Computed values

As measured, unstrained CdCl2 (R-3m) has a band gap of 6.4 eV (single crystal, near-normal-incidence reflectance). Within HSE06@PBE, cadmium chloride (R-3m, no. 166) (+1.5% shear deformation between [0001] and [1-100]) is found to have a calculated smallest direct gap of 4.913 eV. Sn4C3Ge (P-43m, no. 215) was studied in PBE+D3(BJ), where its volume equals 19 Å³ per atom. Within DFT (LDA), NaCl-type sodium hydride (-0.5% (001) biaxial strain) is found to have an energy relative to the unstrained cell of 0.153 meV/atom and a mean in-plane stress, positive in tension of -0.389 GPa. In the lab, RbCaF3 (Pm-3m) shows a band gap of 10.9 eV. Within GW (G0W0@PBEsol), RbCaF3 (Pm-3m) is found to have a calculated smallest direct gap of 10.26 eV. Within PET-OMat-S (machine-learned potential), Ag3AuCl4 (P-43m) is found to have a formation energy of -0.4 eV per atom. GaB5N4P2 (P3m1, no. 156) was studied in PET-OMat-S (machine-learned potential) (remark: doubtful: it includes the strain energy of another functional's geometry), where its formation energy equals 0.1 eV per atom. SnReTe4 (P-6m2, no. 187) (at 3 gigapascals) was studied in rVV10, where its lattice constant a equals 3.673 Å, its lattice constant c equals 14.20 Å, its density equals 8.159 g/cm³, its mean distance to the nearest neighbour equals 2.926 Å and its mean distance from the Sn site to its 6 nearest neighbours equals 3.125 Å. Experimentally, CePtIn (P-62m) has a = 7.653, c = 4.068 Å. CePtIn (P-62m, no. 189) was studied in DFT (LDA), where its lattice constant a equals 7.409 Å, its lattice constant c equals 4.035 Å, its density equals 11.69 g/cm³, its mean distance to the nearest neighbour equals 2.851 Å, its shortest distance from Pt to its first shell of neighbours equals 2.745 Å and its longest distance from Pt to its first shell of neighbours equals 3.060 Å.